Crystal; Symmetry; System; Method; Remark; Result; expt.
KHg₂InSe₄; I222, #23; [100], [010] shear strain component = +1.5%; HSE06; -; calculated Eg (direct) 2.398 eV; -
SrBi₂O₆; P3̄1m, #162; -; SCAN0; -; calculated Eg (direct) 3.788 eV; -
MgSc₂SnN₄; I4̄2m, #121; -; HSE12s; -; "calculated Eg (direct) 3.927 eV; hole effective mass (harmonic mean over directions) 1.523 m_0; Hill shear modulus 55.80 GPa; Young's modulus E in the Hill approximation 148.4 GPa; C11 183.4 GPa; C12 125.7 GPa"; -
MgCN₂; R3̄m, #166; -; QSGW; -; calculated Eg (direct) 7.448 eV; -
GaBP₂; P4̄m2, #115; at 4 GPa; r2SCAN+rVV10; -; calculated Eg (direct) 0.890 eV; -
InB₃N₄; P4̄3m, #215; at 3 GPa; M06-SX; -; calculated Eg (direct) 5.040 eV; -
CaCuP; P6₃/mmc, #194; -; HSE06; doubtful; calculated Eg (direct) 1.382 eV; -
Sr₂GeSe₄; Ama2, #40; (001)-plane biaxial strain: -0.75%; HSE06; -; calculated Eg (direct) 2.700 eV; unstrained Sr2GeSe4 (Ama2): band gap = 2.0 eV (optical)
Tl2HSBr; P21/m; -; RS-DDH; -; calculated Eg (direct) 2.763 eV; -
zinc-blende CdSe; -; (110)-plane biaxial strain: -1.2%; HSEsol; -; calculated Eg (direct) 1.328 eV; unstrained CdSe (zincblende, F-43m): band gap = 1.7 eV (300 K)
Al₂Se₅; C2/m, #12; -3% uniaxial deformation along [010], cell otherwise fixed; r2SCAN+D3(BJ); -; calculated Eg (direct) 1.977 eV; -
α-AgAlO₂; -; -; mTASK; -; calculated Eg (direct) 3.918 eV; -
Al₅P₄Sb; R3m, #160; -; HSEsol; -; calculated Eg (direct) 1.355 eV; -
Cs2SrCdCl6; Fm-3m; -0.8% biaxial strain in the (110) plane; HSE06; -; "calculated Eg (direct) 5.606 eV; strain energy 1.169 meV atom⁻¹; ⟨σ∥⟩ (tension positive) -0.340 GPa"; -
SnGeSi₆; Pmm2, #25; at 4 GPa; MS2; -; calculated Eg (direct) 0.647 eV; -
La₂ZnTiO₆; R3̄, #148; -; B1WC; -; calculated Eg (direct) 4.659 eV; La2ZnTiO6 (P21/c): band gap = 3.9 eV (powder, diffuse reflectance)
SrMgO2; P4/nmm; -; HSE06; -; calculated Eg (direct) 5.011 eV; -
W₂SnS₃Se₃; Cm, #8; ε_biax = +1.6% in the (001) plane, all other strains zero; rVV10; doubtful: the gap is so narrow that the bands may be crossed or inverted; calculated Eg (direct) 0.106 eV; -
Sn2GeSe3; P3m1; -0.8% biaxial strain in the (11-20) plane; LDA+SOC; doubtful: the gap is so narrow that the bands may be crossed or inverted; calculated Eg (direct) 0.126 eV; -
MgHfIrGa; F-43m; -; HSE06; -; "calculated Eg (direct) 1.786 eV; hole effective mass (harmonic mean over directions) 0.513 m_0; Hill shear modulus 60.64 GPa; Young's modulus E in the Hill approximation 161.6 GPa; C11 190.2 GPa; C12 145.7 GPa"; -
BeCd4S5; I-4; at 0.5 GPa; PBEsol; -; calculated Eg (direct) 1.539 eV; -
CsRbCaF4; I4mm; -; r2SCANh; -; calculated Eg (direct) 7.881 eV; -
rock-salt PbSe; Fm3̄m, #225; -; HSE06; -; calculated Eg (direct) 0.788 eV; smallest direct gap = 0.29 eV (rocksalt, 300 K, direct)
Rb₂SeCl₄IBr; I4mm, #107; (110)-plane biaxial strain: +1.2%; HSE06; -; calculated Eg (direct) 2.849 eV; -